{"formula": "scheelite LuO4V", "case": "pressure: 20 GPa", "xc": "DFT-PBEsol", "remark": "without LO-TO splitting", "highest optical phonon frequency at Γ [cm-1]": 881, "experiment": "LuO4V (I41/a) at ambient pressure: highest zone-centre phonon 830 cm⁻¹ (Raman)"}
{"formula": "magnesium lanthanum tin oxide MgLa2SnO6", "sg": "R-3", "xc": "DFT-r2SCAN", "remark": "without LO-TO splitting", "highest optical phonon frequency at Γ [cm-1]": 682, "experiment": "MgLa2SnO6 (P21/c): highest zone-centre phonon 668.6 cm⁻¹ (powder, Raman)"}
{"formula": "beta-cristobalite O2Si", "sg": "I-42d", "xc": "DFT-PBEsol", "remark": "without LO-TO splitting", "highest optical phonon frequency at Γ [cm-1]": 1102, "experiment": "O2Si (P42/mnm): highest zone-centre phonon 966.2 cm⁻¹ (Raman)"}
{"formula": "CoPS", "sg": "Pmn21", "case": "uniaxial [100] strain of +1%", "xc": "DFT-PBEsol", "remark": "without LO-TO splitting", "highest optical phonon frequency at Γ [cm-1]": 462}
{"formula": "AlGaS2Se", "sg": "Cm", "xc": "SG4", "remark": "without LO-TO splitting", "highest optical phonon frequency at Γ [cm-1]": 489}
{"formula": "ZrW2S5Se", "sg": "Cm", "case": "at 3 GPa", "xc": "r2SCAN+rVV10", "remark": "without LO-TO splitting", "highest optical phonon frequency at Γ [cm-1]": 436}
{"formula": "MnGaP2O8", "sg": "C2", "xc": "DFT-HSE06", "remark": "without LO-TO splitting", "highest optical phonon frequency at Γ [cm-1]": 1196}
{"formula": "Sc2CH2", "sg": "P-3m1", "case": "-0.5% biaxial strain in the (0001) plane", "xc": "PET-OMat-S (machine-learned potential)", "remark": "without LO-TO splitting", "highest optical phonon frequency at Γ [cm-1]": 1136}
{"formula": "Ta2W2Cu intermetallic", "sg": "I4/mmm", "xc": "DFT-PBEsol", "remark": "without LO-TO splitting", "highest optical phonon frequency at Γ [cm-1]": 202}
{"formula": "zirconium nickel silicide ZrNiSi2", "sg": "P4/nmm", "xc": "DFT-PBEsol", "remark": "without LO-TO splitting", "highest optical phonon frequency at Γ [cm-1]": 388}
{"formula": "PbTi2SnO6", "sg": "Amm2", "xc": "DFT-r2SCAN", "remark": "without LO-TO splitting", "highest optical phonon frequency at Γ [cm-1]": 830}
{"formula": "ordered Zr0.5Ti0.5Se2Br2", "sg": "C2", "xc": "rVV10", "remark": "without LO-TO splitting", "highest optical phonon frequency at Γ [cm-1]": 307}
{"formula": "ordered ZnS0.25Se0.5Te0.25", "sg": "I-42m", "xc": "BEEF-vdW", "remark": "without LO-TO splitting", "highest optical phonon frequency at Γ [cm-1]": 270}
{"formula": "Mo5W4 intermetallic", "sg": "P-3m1", "xc": "DFT-PBEsol", "remark": "without LO-TO splitting", "highest optical phonon frequency at Γ [cm-1]": 254}
{"formula": "V2W intermetallic", "sg": "C2/m", "xc": "SevenNet-l3i5 (machine-learned potential)", "remark": "without LO-TO splitting", "highest optical phonon frequency at Γ [cm-1]": 258}
{"formula": "Y2ZnIn intermetallic", "sg": "P4/mmm", "case": "uniaxial [001] strain of +1.2%", "xc": "DFT-HSE06", "remark": "without LO-TO splitting", "highest optical phonon frequency at Γ [cm-1]": 152}
{"formula": "S5Se5Sn2Ti3", "sg": "P3m1", "case": "keeping the Hf3Sn2S5Se5 lattice", "xc": "rVV10", "remark": "without LO-TO splitting", "highest optical phonon frequency at Γ [cm-1]": 306}
{"formula": "magnesium scandium aluminum oxide Mg2ScAl3O8", "sg": "Cm", "xc": "DFT-HSE06", "remark": "without LO-TO splitting", "highest optical phonon frequency at Γ [cm-1]": 793}
{"formula": "titanium tin carbide Ti2Sn3C5", "sg": "R3m", "xc": "DFT-r2SCAN", "remark": "without LO-TO splitting", "highest optical phonon frequency at Γ [cm-1]": 727}
{"formula": "ordered Ga0.75Al0.25N", "sg": "R3m", "xc": "DFT-HSE06", "remark": "without LO-TO splitting", "highest optical phonon frequency at Γ [cm-1]": 795}
{"formula": "iron aluminum germanide FeAlGe", "sg": "P4/nmm", "case": "under +6.75% shear between [110] and [001]", "xc": "DFT (LDA)", "remark": "without LO-TO splitting", "highest optical phonon frequency at Γ [cm-1]": 361}
{"formula": "Al2Br2SSe", "sg": "P-1", "xc": "DFT (LDA)", "remark": "doubtful: it relaxed to a cell whose proportions differ from the given one's by over 8%; without LO-TO splitting", "highest optical phonon frequency at Γ [cm-1]": 487}
{"formula": "V6Mo3ZnW2 intermetallic", "sg": "Immm", "xc": "DFT-PBEsol", "remark": "without LO-TO splitting", "highest optical phonon frequency at Γ [cm-1]": 310}
{"formula": "CdSnTeO6", "sg": "P312", "case": "on the lattice of CdGeTeO6", "xc": "DFT-HSE06", "remark": "without LO-TO splitting", "highest optical phonon frequency at Γ [cm-1]": 761}
{"formula": "magnesium tin selenide Mg3SnSe4", "sg": "P4/mmm", "xc": "DFT-HSE06", "remark": "without LO-TO splitting", "highest optical phonon frequency at Γ [cm-1]": 260}
{"formula": "tin lead silicide Sn2Pb3Si3", "sg": "Cmm2", "xc": "DFT-r2SCAN", "remark": "without LO-TO splitting", "highest optical phonon frequency at Γ [cm-1]": 368}
{"formula": "monoclinic O3Y2", "case": "under +2.25% shear between [100] and [010]", "xc": "DFT-PBEsol", "remark": "without LO-TO splitting", "highest optical phonon frequency at Γ [cm-1]": 605, "experiment": "unstrained O3Y2 (Ia-3): highest zone-centre phonon 592 cm⁻¹ (powder, Raman)"}
{"formula": "CdPb3S2Se2", "sg": "R3m", "case": "uniaxial [11-20] strain of -1.5%", "xc": "PET-OMAD-S (machine-learned potential)", "remark": "without LO-TO splitting", "highest optical phonon frequency at Γ [cm-1]": 221}
{"formula": "yttrium indium oxide YInO3", "sg": "Pnma", "case": "pressure: 6 GPa", "xc": "DFT-PBEsol", "remark": "without LO-TO splitting", "highest optical phonon frequency at Γ [cm-1]": 638, "experiment": "YInO3 (P63cm) at ambient pressure: highest zone-centre phonon 611 cm⁻¹ (powder, 295 K, Raman)"}
{"formula": "magnesium cobalt phosphide MgCo2P2", "sg": "I4/mmm", "xc": "DFT-HSE06", "remark": "without LO-TO splitting", "highest optical phonon frequency at Γ [cm-1]": 554}
{"formula": "Cs2CdSnI6", "sg": "Fm-3m", "xc": "WC", "remark": "without LO-TO splitting", "highest optical phonon frequency at Γ [cm-1]": 128}
{"formula": "Mo2S5SeTi", "sg": "Cm", "xc": "rVV10", "remark": "without LO-TO splitting", "highest optical phonon frequency at Γ [cm-1]": 428}